ordered Mg0.8Zn0.2Se [R3m] / r2SCAN+rVV10 / flatness of the Wulff polyhedron: 1 / mean specific surface energy of the Wulff polyhedron: 0.607 J m-2 / ECS sphericity: 0.90
Co10Ge3O16 [R-3m], neutral missing oxygen atom (VO) / r²SCAN / vacancy-induced change in total magnetic moment: 0.00 Bohr magnetons
Sr2Ca2MnFe3O12 [Pm] / r2SCAN+U / formation energy: -2.29 eV per atom
alpha-BaCu2Se2 / r²SCAN / atomic volume: 21.7 Å3/atom [measured: volume = 21.75 Å³/atom (diffraction)]
AgHg2AlS4 [I-42m] / r²SCAN / electronic part of the relative permittivity at the r²SCAN level: 6.94
BiInTe [P-3m1] / r2SCAN+rVV10 / G-modulus: 13 GPa / E-modulus: 33 GPa
wurtzite-stannite Li2CdGeS4 / r2SCAN+rVV10 / formation energy: -1.00 eV per atom
Zn2Zr3O8 [P4332] / HSE06 / theoretical min. direct gap: 5.11 eV / mass per unit volume: 5.30 g cm⁻³ / ΔE vs. competing phases: 71 meV/atom
Nb2Fe3Co [P63/mmc] / r²SCAN / bulk modulus B: 159 GPa
CdSnSbP [Cc] / G0W0 from r2SCAN (with r2SCAN's spin-orbit coupling added) / theoretical lowest direct G₀W₀ quasiparticle gap including SOC: 0.44 eV / theoretical minimum direct gap minus fundamental gap from G0W0 with spin-orbit coupling: 0.00 eV
Zr2TiC3 [P-3m1], dilute Ir solute / r²SCAN / Ir solution energy E_sol: 1.53 eV / dissolution energy of iridium at saturation: 2.00 eV / ΔV_rel(Ir): 14.1 Å3
Cu16Fe8SnSi7Se32 [C2] / r²SCAN / theoretical band-gap energy: 0.79 eV
Ba2Cu2Cd2S5 [C2/m] / DD-r2SCANH with spin-orbit coupling / theoretical band-gap energy: 1.89 eV [measured: band gap = 2.21 eV (UV-vis diffuse reflectance)]
InGeS3 [P-31m] / HSE06+D3 / atomic volume: 21.4 Å3/atom
UNiAs2 [P4/nmm] / r²SCAN / atomic volume: 18.3 Å3/atom
perovskite potassium magnesium fluoride [Pm-3m] / r²SCAN / magnetic moment per atom: 0.00 μB per atom